Calculated properties

Within GGA-PBEsol, Al2Fe6PN in C2/m is found to have a calculated energy band gap of 0.00 eV.
VMoS2Se2 in P-6m2 was studied in GGA-PBEsol, where its electronic DOS in a window of about ±0.2 eV centered on the Fermi energy equals 0.404 states/eV per atom, its near-E_F spin polarization equals -40.96 % and its largest atomic spin magnetic moment equals 0.839 μB.
Within HSE, ordered In0.5Ga0.5P0.5Sb0.5 in P3m1 is found to have a calculated energy band gap of 0.60 eV.
Within rev-vdW-DF2, Hf4SnS3Se7 in P3m1 (-0.8% uniaxial strain along [1-100]) is found to have a strain energy E_s of 0.598 meV per atom and a stress along the uniaxial loading direction (positive for tension) of -0.923 GPa.
Ta5VPt2 in P-4m2 (spins alternating (001) planes) was studied in r²SCAN (remark: doubtful: it includes the strain energy of another functional's geometry), where its energy difference E − E_FM (reference initialized as FM) equals 44.60 meV per V atom.
Sn6SSeTe4 in Cm (in the Zn6SSeTe4 lattice) was studied in GGA-PBEsol, where its electronic DOS in a window of about ±0.4 eV centered on the Fermi energy equals 0.366 states/eV per atom.
C6H2Br4 in P21/c (on the lattice of C6H2Cl4) was studied in LDA, where its direction-averaged hole mass m_h (harmonic mean) equals 3.262 m0.
Cr5CsSe8 in C2/m (external pressure of 1 GPa) was studied in r²SCAN, where its volume equals 22.0 A^3/atom.
ordered HgSn0.5Ge0.5Sb1.5P0.5 in P1 was studied in GGA-PBEsol, where its electronic DOS in a window of about ±0.2 eV centered on the Fermi energy equals 0.056 states/eV per atom.
Within r²SCAN, PbSnMgTe3 in Imm2 is found to have a volume of 31.4 A^3/atom.
Within HISS, In3ZnCo4 in P4/mmm is found to have a volume of 13.6 A^3/atom.
As measured, unstrained Ga3Np (Pm-3m) has an ordered moment of 1.5 μB (for Np, Mössbauer spectroscopy). Ga3Np in P4/mmm (+1.5% [110] uniaxial strain) was studied in HSE (remark: not the ground state), where its electronic DOS in a window of about ±0.4 eV centered on the Fermi energy equals 0.336 states/eV per atom and its largest atomic spin magnetic moment equals 3.527 μB.
In the lab, Ni2Si (Pnma) shows a volume of 10.92 Å³/atom (diffraction). Ni2Si in Pnma was studied in r²SCAN, where its volume equals 10.7 A^3/atom.
Sr2InBi5 in I4/mmm (started as I4/mmm) was studied in GGA-PBEsol, where its electronic DOS in a window of about ±0.2 eV centered on the Fermi energy equals 0.559 states/eV per atom.
Within PET-OMAD-S (machine-learned potential), ordered LiSn1.5Si0.5Te3 in C2/m (remark: without LO-TO splitting) is found to have a highest phonon wavenumber at q = 0 (without LO–TO splitting) of 263 cm⁻¹.
Within PET-OMat-S (machine-learned potential), Co6FeV in P-6m2 is found to have an elastic modulus C44 of 89.76 GPa, a VRH Poisson's ratio of 0.244, a v_L (polycrystal) of 5.902 km s⁻¹, a transverse sound velocity v_t of the polycrystalline aggregate of 3.435 km s⁻¹ and a Debye temperature (elastic) of 513.3 K.
WRbCsO4 in I-4 (in the CsRbOsO4 lattice) was studied in r²SCAN (remark: doubtful), where its direction-averaged hole mass m_h (harmonic mean) equals 5.836 m0.
Cu3V in Pm-3m was studied in LDA (VWN), where its electronic DOS in a window of about ±0.2 eV centered on the Fermi energy equals 0.742 states/eV per atom, its average band velocity magnitude at E_F equals 3.277 10⁵ m/s, its near-E_F spin polarization equals -11.83 % and its largest atomic spin magnetic moment equals 1.921 μB.
Within GGA-PBEsol, Ga4BAs4Sb in R3m is found to have a volume of 22.0 A^3/atom.
Within GGA-PBEsol, Fe2TaSc2 in Cmmm is found to have a lowest ω_opt(Γ) (< 0 if imaginary) of 59.91 cm⁻¹.
GaSCl in Amm2 (biaxial ε_∥ = +1.5%, (001) plane) was studied in HSE06+D3, where its lattice parameter a equals 3.639 angstrom, its b-axis lattice constant equals 7.221 angstrom, its unit-cell edge length c equals 6.593 angstrom, its mass density equals 2.631 g/cm3, its average nearest-neighbour interatomic distance equals 2.147 angstrom and its smallest first-neighbour distance of chlorine equals 2.124 angstrom.
Fe4Co8In3Ga in Pm-3m was studied in GGA-PBEsol, where its enthalpy of formation equals 0.01 eV atom⁻¹.
Within PET-MAD-S 1.6+D3(BJ) (machine-learned potential), zinc selenide in P63mc (-2.4% [11-20] uniaxial strain) is found to have a strain energy E_s of 3.531 meV per atom and a stress along the uniaxial loading direction (positive for tension) of -2.107 GPa.
Within GGA-PBEsol, ordered Ba0.5Sr0.5TlI3 in R3 (+1.5% [0001] uniaxial strain) is found to have a direction-averaged hole mass m_h (harmonic mean) of 0.846 m0, a median optical transition energy E_med of 5.527 eV, a strain energy E_s of 0.153 meV per atom and a stress along the uniaxial loading direction (positive for tension) of 0.081 GPa.